Calculated properties

Ni2Y3Si3 in Cmcm, orthorhombic
functional: r²SCAN
V/N: 18 Å^3/atom

silicon alloyed with 10% germanium and grown at 450 °C with 10^19.8 aluminum atoms per cubic centimeter
functional: VASP (PBEsol)
log10 of the hole concentration in cm⁻³: 19.80
acceptor level measured from the valence-band edge: 0.0286 eV
supersaturation in energy terms: 0.476 eV

GaAs grown at 520 °C (anion share 0.6) with Mg at a doping level of 10^16.7 cm⁻³
functional: HSE (33% exact exchange) with charged-cell correction
acceptor level measured from the valence-band edge: 0.0209 eV

Cu3Mn4As4 in P-42m, tetragonal
functional: r²SCAN
V/N: 16 Å^3/atom

TlSbF6 (thallium(I) hexafluoroantimonate) in R-3, rhombohedral
functional: HSE
calculated band gap Eg: 5.7 eV

Sb in Cu at 350 °C and +0.4 GPa
functional: PBEsol barriers and modes in the five-frequency model
remark: positive pressure is hydrostatic tension
log10 of the impurity diffusion coefficient in cm² s⁻¹: -15.75

crystal of GaAs with zinc doping of 10^17.85 per cm³, thermally annealed at 400 °C following 720 °C growth at anion share 0.38 under hydrogen at 10^−1 bar
functional: VASP (PBEsol with hybrid band edges)
log10 of the hole concentration in cm⁻³: 17.78
base-10 logarithm of the compensating charge per cubic centimeter: 12.94
supersaturation in energy terms: -0.682 eV

Al3SiCN3 in P3m1, trigonal
functional: r²SCAN
ΔEf: -1.3 eV atom⁻¹

Ir2ThSi2 in I4/mmm, tetragonal
functional: GGA-PBEsol
ρ_calc: 13.27 g/cm³
density of states at the Fermi level: 0.37 per eV per atom

ReNbO6 in C2, monoclinic
functional: r2SCAN+rVV10
V/N: 13 Å^3/atom

defect chalcopyrite cadmium selenogallate, (100) slab
functional: HSE06, with the vacuum from r2SCAN+rVV10
IP (HSE06, most stable facet): 7.00 eV
electron affinity χ calculated with HSE06: 4.51 eV

Sn3AlHf5 in P63/mcm, hexagonal
functional: r²SCAN
ρ_calc: 11.34 g/cm³
cohesive energy (E_coh): 5.48 eV atom⁻¹
density of states at the Fermi level: 0.545 per eV per atom

Sc-adjacent fourfold vacancy in the HfO2 lattice at a Δμ(O) of −4.1 eV
functional: HSE
first-electron lattice relaxation energy E_rel: 1.26 eV
optical trap depth of the first electron: 3.35 eV

SnSe, doped with 10^18.83 cm⁻³ Na, grown at 385 °C with anion share 1
functional: VASP (PBEsol with hybrid band edges)
log10 of the hole concentration in cm⁻³: 18.87
base-10 logarithm of the compensating charge per cubic centimeter: 12.72
log10 dopant solubility [cm^-3]: 19.74
supersaturation in energy terms: -0.247 eV

Mn2BiO6 in P-31m, trigonal
functional: r²SCAN
V/N: 11 Å^3/atom

WS2, doped with 10^20.7 cm⁻³ Nb, grown at 1100 °C with anion share 0.5
functional: VASP (PBEsol)
log10 of the hole concentration in cm⁻³: 20.70
supersaturation in energy terms: -0.0499 eV

RhLa in Cmcm, orthorhombic
functional: GGA-PBEsol
ΔEf: -0.7 eV atom⁻¹
measured: formation enthalpy -113 kJ/mol, or -0.584 eV/atom (298 K, high temperature calorimetry)

SV⁰ in 3C-SiC at (+2, +2, +2)% strain
functional: VASP (PBE, k-mesh)
zero-phonon line: 0.5578 eV
Huang–Rhys parameter S: 1.51
Stark dipole (z component): -0.766 D

LaPt6B2 in P6/mmm
functional: r²SCAN
ΔEf: -0.8 eV atom⁻¹

PbFCl-type calcium hydride bromide
functional: HSE
calculated direct band gap: 5.20 eV

4H-SiC with aluminum and germanium doping concentrations of 10^18.3 and 10^19 cm^-3, respectively, grown at 1350 °C, an anion share of 1 and a hydrogen pressure of 10^−1 bar
functional: our DFT code (r2SCAN)
remark: hydrogen from H2 or its compound with the anion, whichever gives it the lower chemical potential
log10 of the hole concentration in cm⁻³: 17.67
acceptor level measured from the valence-band edge: 0.160 eV
supersaturation in energy terms: -0.384 eV

half-Heusler RuVSb in F-43m, cubic
functional: r2SCAN+rVV10
bulk modulus B: 181 GPa
modulus of elasticity in shear: 55 GPa
Young's modulus of elasticity: 149 GPa

Cd2SrBr6 in C2/m, monoclinic
functional: r²SCAN
electron density-of-states effective mass: 0.37 mₑ
minimum directional electron effective mass: 0.37 mₑ
m*e along the heaviest axis: 0.38 mₑ
energy separation to the next conduction band at the CBM: 1.23 eV
valence-band DOS effective mass: 8.01 mₑ
lowest hole effective mass in any crystal direction: 1.30 mₑ

CsAlF4 (caesium tetrafluoroaluminate) in P-62m, hexagonal
functional: r²SCAN
magnetic moment per atom: 0.0 μ_B/atom

GaAs grown at 425 °C with anion share 0, incorporating 32% AlAs and 10^17.5 zinc atoms per cm³
functional: VASP (PBEsol)
remark: in holes, at the solubility limit
log10 of the doping limit in cm⁻³: 18.33

PbBaTeO6 in P312, trigonal
functional: HSE
calculated direct band gap: 3.45 eV

GaAs grown at 550 °C (anion share 0.7) with Be at a doping level of 10^19.5 cm⁻³
functional: our DFT code (r2SCAN)
remark: in holes, at the solubility limit
log10 of the doping limit in cm⁻³: 20.22

PtGe2 (platinum digermanide) in Pnnm, orthorhombic
functional: r²SCAN
magnetic moment per atom: 0.0 μ_B/atom

corundum-type Ti2O3 in R-3c
functional: HSE
V/N: 10 Å^3/atom
measured: volume 10.44 Å³/atom (diffraction)

Sr2PO4I in P21/c, monoclinic
functional: r²SCAN
V/N: 20 Å^3/atom

LaSrSbTe in P4/mmm, tetragonal
functional: r2SCAN+rVV10
ρ_calc: 5.53 g/cm³
energy relative to competing phases: 47 meV atom⁻¹
cohesive energy (E_coh): 4.60 eV atom⁻¹

Si2CN4 in Aea2, orthorhombic
functional: r²SCAN
V/N: 13 Å^3/atom